Simulation summary

formula & symmetry & case & method & result & experimental value \\
\hline
rhombohedral Sc₃GaO₆ & R3 & +1.5% (11-20) biaxial strain & GGA-PBEsol & computed minimum direct energy gap 4.314 eV & - \\
orthorhombic CaZn₂S₂Te & Imm2 & - & GGA-PBEsol & hole eff. mass (directional harmonic avg.) 0.836 m0 & - \\
Mn2STe & Cm & - & optB88-vdW & net magnetic moment μ 0.00 μB per atom & - \\
TiSiC2 & P3m1 & +1.6% biaxial strain in the (11-20) plane & GGA-PBEsol & out-of-plane strain normal to (11-20) -1.138 % & - \\
orthorhombic SnGe₂N₄ & Imma & - & HSE06@PBE & computed minimum direct energy gap 1.865 eV & - \\
orthorhombic YScAl₂N₄ & Cmmm & - & PET-MAD-S 1.6 (machine-learned potential) & volume per atom 11.0 A^3/atom & - \\
tetragonal V₂Se₈I & I422 & +1.5% uniaxial strain parallel to [110] & RPBE & volume per atom 29.3 A^3/atom & - \\
trigonal Cu₂GaAlO₄ & P-3m1 & +2.4% (10-10) biaxial strain & GGA-PBEsol & computed VBM–CBM gap 1.08 eV & unstrained CuAl0.5Ga0.5O2 (alloy, R-3m): band gap 2.84 eV (optical absorption) \\